Simulation summary

When Cu3P (P63cm) is measured, the work function is 5.2 eV (photoelectron yield spectroscopy). Calculations on the Cu3P (11-22) surface [P6_3/mmc, #194] with r²SCAN+rVV10 yield a vacuum work function of 4.63 eV.

With r2SCAN, we obtain for the (211) surface of ScFe4P2 [P42/mnm] a vacuum work function of 4.34 eV.

With r2SCAN, we obtain for the (10-10) surface of ZrZn3 [P63/mmc] a vacuum work function of 4.34 eV.

With r2SCAN, we obtain for the Ir3Ni (30-31) surface [P6_3/mmc, #194] a vacuum work function of 5.29 eV.

With r2SCAN, we obtain for the Al13Ti5Zr2 (113) surface [P4/mmm, #123] a vacuum work function of 4.19 eV.

With r2SCAN, we obtain for the RhSi (010) surface [Pnma, #62] a vacuum work function of 4.82 eV.

With r2SCAN, we obtain for the Au8Pt7Ba3 (011) surface [Cmmm, #65] a vacuum work function of 4.23 eV.

Calculations on the GaCo3Ta3SiAs (110) surface [P2_12_12_1, #19] (no spin) with r2SCAN yield a vacuum work function of 4.52 eV.

Calculations on the (0001) surface of MgWN2 [P-6m2] with r2SCAN yield a vacuum work function of 3.33 eV.

With r2SCAN, we obtain for the In6Co3Te (111) surface [I4/mmm, #139] a vacuum work function of 4.13 eV.

Calculations on the (201) surface of CaPd6Ag [P4/mmm] with r²SCAN+rVV10 yield a vacuum work function of 4.29 eV.

With PBEsol, we obtain for the Al6Ti3Ge (131) surface [Cmmm, #65] a vacuum work function of 4.23 eV.

Calculations on the MnCuS2 (11-20) surface [R3m, #160] with r2SCAN yield a vacuum work function of 5.47 eV.

With r2SCAN, we obtain for the Al2Zr6N (111) surface [Fm-3m, #225] a vacuum work function of 4.02 eV.

Calculations on the (001) surface of V4Au2C3 [C2/m] with r2SCAN yield a vacuum work function of 4.95 eV.

With r2SCAN, we obtain for the AlGaHf2 (110) surface [I4_1md, #109] a vacuum work function of 4.65 eV.

With r2SCAN, we obtain for the (100) surface of ScTiCo2Si2 [P21/m] a vacuum work function of 2.59 eV.

With r²SCAN+rVV10, we obtain for the InLa3Te2 (103) surface [Immm, #71] a vacuum work function of 3.28 eV.

With r2SCAN, we obtain for the Th2Al16Cu12TlNaO48 (010) surface [Cmmm, #65] a vacuum work function of 4.37 eV.

Calculations on the PdNiW (013) surface [Pmmn, #59] (no spin) with r2SCAN yield a vacuum work function of 4.69 eV.

Calculations on the Al4Ni3Mn (11-20) surface [R-3m, #166] with r2SCAN yield a vacuum work function of 4.69 eV.

With r2SCAN, we obtain for the (210) surface of NbCoSi [Pnma] (no spin) a vacuum work function of 4.63 eV.

Calculations on the Ni20Mo3B6 (110) surface [Fm-3m, #225] (no spin) with PBEsol yield a vacuum work function of 4.98 eV.

Calculations on the SnLa3C (010) surface [Pnma, #62] with r2SCAN yield a vacuum work function of 2.43 eV.